We ran an estimate of Ce³⁺'s light (r2SCAN+U ΔSCF and a learned potential's force constants) on Li$_{2}$BaSiS$_{4}$ (I$\bar{4}$2m, #121) and found that its predicted Stokes shift ΔS of the Ce³⁺ activator is 0.10 eV and its predicted full width at half maximum of each of the two Ce³⁺ emission sub-bands at 300 K is 122 meV.

When N at the O position (NO) in La$_{2}$Zr$_{2}$O$_{5}$S$_{2}$ (I4/mmm, #139) is calculated with r2SCAN, against HSE06's band edges, the dopant acceptor level above the VBM is 0.58 eV and the trap depth of the deepest defect level, relative to the nearest band edge is 0.58 eV.

We ran r²SCAN on CoNi$_{3}$GaGe$_{3}$ (Pmn2$_{1}$, #31) and found that its average volume per atom is 13.2 Å^3/atom.

We ran HSEsol on Mg$_{3}$Cd$_{4}$Zn$_{8}$SnSe$_{16}$ (P$\bar{4}$m2, #115) and found that its theoretical bandgap is 0.66 eV.

When a (11$\bar{2}$) slab of HfMo$_{7}$ (C2/m, #12) is calculated with r²SCAN, the surface energy σ is 3.16 J/m2.

When Mn$_{8}$Ge$_{2}$B$_{3}$ (Pmmn, #59) is calculated with r²SCAN, the average volume per atom is 11.5 Å^3/atom.

Measurements on GaSb (F-43m) find a bulk modulus of 56 GPa (polycrystal, 298 K). We ran r²SCAN on 4H-GaSb and found that its bulk elastic modulus is 53 GPa.

We ran r²SCAN on Li10Ba2Cu19 (P-6m2) and found that its bulk elastic modulus is 40 GPa.

We ran HSE on Zn$_{3}$Al$_{6}$SiP$_{4}$Se$_{8}$ (P2, #3) and found that its theoretical E$_{g}$^dir is 2.76 eV and its theoretical SOC-corrected band gap is 2.68 eV.

When ordered In$_{0.5}$Al$_{1.5}$O$_{3}$ (Pna2$_{1}$, #33) is calculated with r²SCAN, the bulk elastic modulus is 170 GPa.

We ran the study of adsorption in HSE06 (starting from r2SCAN's structures) on a (110) slab of HfTaC$_{2}$ (P4/mmm, #123) and found that its HSE06-calculated hydrogen adsorption energy ΔE_H is 0.07 eV, its HSE06-calculated nitrogen adsorption energy ΔE_N is 0.34 eV and its HSE06 adsorption energy of H relative to that of N is -0.28 eV.

When a (11$\bar{2}$2) slab of Sr$_{5}$Bi$_{3}$ (P6$_{3}$/mcm, #193) is calculated with r2SCAN+rVV10, the WF is 2.93 eV.

When Li$_{2}$CaMgAl$_{2}$N$_{4}$ (P$\bar{1}$, #2) is calculated with an estimate of Ce³⁺'s light (r2SCAN+U ΔSCF and a learned potential's force constants, scaled to measurement), the predicted energy of the 5d–4f luminescence of Ce³⁺ is 1.63 eV.

We ran HSE on Na$_{2}$MgB$_{4}$C$_{4}$ (P2/c, #13) and found that its theoretical bandgap is 1.86 eV.

When Mn$_{5}$Si (C2/m, #12) is calculated with r²SCAN, the average volume per atom is 12.5 Å^3/atom.

Measurements on YbIr2 (Fd-3m) find a volume of 17.42 Å³/atom (diffraction). When YbIr$_{2}$ (Fd$\bar{3}$m, #227) is calculated with r²SCAN, the average volume per atom is 17.7 Å^3/atom.

We ran r2SCAN+rVV10 on SiBCP (P3m1) and found that its mass density is 3.03 g/cm^3, its E$_{hull}$ (compound itself excluded from the hull) is 137 meV atom⁻¹ and its cohesive energy is 5.87 eV atom⁻¹.

In experiments on SnO (P4/nmm), the bulk modulus is 35 GPa (powder, energy-dispersive X-ray diffraction under pressure). We ran r²SCAN on SnO (Pca2$_{1}$, #29) and found that its bulk elastic modulus is 13 GPa.

When Na$_{3}$Ga$_{3}$As$_{4}$O$_{12}$ (I$\bar{4}$3d, #220) is calculated with G0W0 with spin-orbit coupling, the theoretical bandgap is 6.94 eV.

We ran r²SCAN on ZnIn$_{2}$Ga$_{4}$SnN$_{8}$ (P$\bar{4}$, #81) and found that its ΔE$_{f}$ is -0.32 eV atom⁻¹.

We ran r²SCAN on LaNb$_{3}$O$_{6}$ (P6$_{3}$/mcm, #193) and found that its elastic shear modulus is 94 GPa and its Young's modulus E is 238 GPa.

We ran r2SCANh on La$_{4}$Mo$_{6}$O$_{23}$Te (P1, #1) and found that its theoretical E$_{g}$^dir is 2.70 eV, its theoretical SOC-corrected band gap is 2.61 eV, its mass density is 5.06 g/cm^3 and its E$_{hull}$ (compound itself excluded from the hull) is 58 meV atom⁻¹.

We ran r2SCAN+U on NiMnO$_{3}$ (C2/m, #12) and found that its mass density is 5.19 g/cm^3 and its E$_{hull}$ (compound itself excluded from the hull) is 80 meV atom⁻¹.

We ran r2SCAN+rVV10 on SrMg2As2 (P-3m1) and found that its mass density is 3.83 g/cm^3, its E$_{hull}$ (compound itself excluded from the hull) is -130 meV atom⁻¹ and its cohesive energy is 3.50 eV atom⁻¹.

We ran r²SCAN on the (01-12) surface of TmAl2Ge2 (P-3m1) and found that its surface energy σ is 0.71 J/m2.

We ran r2SCAN+rVV10 on the (10-12) surface of 1T-MoS2 (P-3m1) (remark: perhaps lowered by a distortion) and found that its surface energy σ is 0.31 J/m2.

We ran r²SCAN on Hf$_{5}$C$_{4}$Bi$_{3}$ (C2/m, #12) and found that its mass density is 11.56 g/cm^3, its E$_{hull}$ (compound itself excluded from the hull) is 54 meV atom⁻¹, its cohesive energy is 6.53 eV atom⁻¹ and its density of states at the Fermi energy is 0.22 per eV per atom.

We ran HSE on NaCrSnO$_{4}$ (Pmc2$_{1}$, #26) and found that its theoretical bandgap is 3.76 eV.

We ran r²SCAN on BaPa$_{2}$O$_{6}$ (P$\bar{3}$1m, #162) (remark: without LO-TO splitting) and found that its highest Γ-point phonon frequency is 667 cm⁻¹.

When AgMgGe22O46 (P-1) is calculated with r2SCANh, the mass density is 6.05 g/cm^3 and the E$_{hull}$ (compound itself excluded from the hull) is 62 meV atom⁻¹.

When Sn$_{5}$V$_{6}$O$_{24}$ (P1, #1) is calculated with r²SCAN, the theoretical bandgap is 2.56 eV.

When a (023) slab of Mo$_{3}$NiPt$_{2}$ (Pmmn, #59) (non-spin-polarized) is calculated with r²SCAN, the surface energy σ is 2.59 J/m2.